First-principles data

Task: estimate the r2SCAN meta-GGA result for Na$_2$BaSi$_2$O$_6$ in P2$_1$.
Answer: mean atomic volume 14 Å^3/atom
As measured, it has a volume of 14.02 Å³/atom (diffraction).